Bi2NiCoIn2 (space group R3m), [0001] axis strained by +2.25%, remaining dimensions unchanged by GGA-PBE => calculated band gap 0.00 eV
chalcopyrite BeSiN2 by HSE06@PBE => calculated band gap 4.89 eV
TaAlO4 (space group Pbcn), (001) biaxial strain, ε_∥ = +1%, ε_⊥ = 0 by HSE => calculated band gap 4.87 eV
Cs2HfBr3I3 (space group R3m) by HSE06@PBE => calculated band gap 3.58 eV
WVCN (space group R3m), [0001] axis strained by +2%, remaining dimensions unchanged by r²SCAN => calculated band gap 0.00 eV
otavite (CdCO3) (space group R-3c) by GGA-PBEsol => calculated band gap 2.76 eV
Ta3VS10 (space group Pm), at 5 GPa by HSE => calculated band gap 0.00 eV
Ag2ZnHgAs2S6 (space group P1) by HSE06@PBE => calculated band gap 2.35 eV
TiSnPb2O6 (space group P4/mmm) by HSE => calculated band gap 3.48 eV
Al2TeSe (space group R3m) by LDA (VWN) => calculated band gap 0.74 eV
zinc-blende SiC, +0.5% equibiaxial strain in (001) by GW (G0W0 from PBE) => calculated band gap 2.13 eV; vs observed: unstrained SiC (3C, zincblende, F-43m): band gap 2.4 eV (298 K)
Al2SeS (space group P-6m2), (0001) biaxial strain, ε_∥ = +2.25%, ε_⊥ = 0 by GW (G0W0 from PBE) => calculated band gap 2.18 eV
K4LiGaF8 (space group C2/m) by HSE06@PBE => calculated band gap 6.89 eV
β-H2NiO2 by HSE => calculated band gap 4.64 eV; vs observed: band gap 3.5 eV (powder, UV-Vis diffuse reflectance edge)
PbCdO2 (space group P4mm) by PBE0@PBE => calculated band gap 3.13 eV
ZrN (space group P6_3/mmc), -0.5% [0001] uniaxial strain by rev-vdW-DF2 => calculated band gap 0.00 eV; vs observed: unstrained ZrN (Fm-3m): band gap 0 eV (a metal, no gap)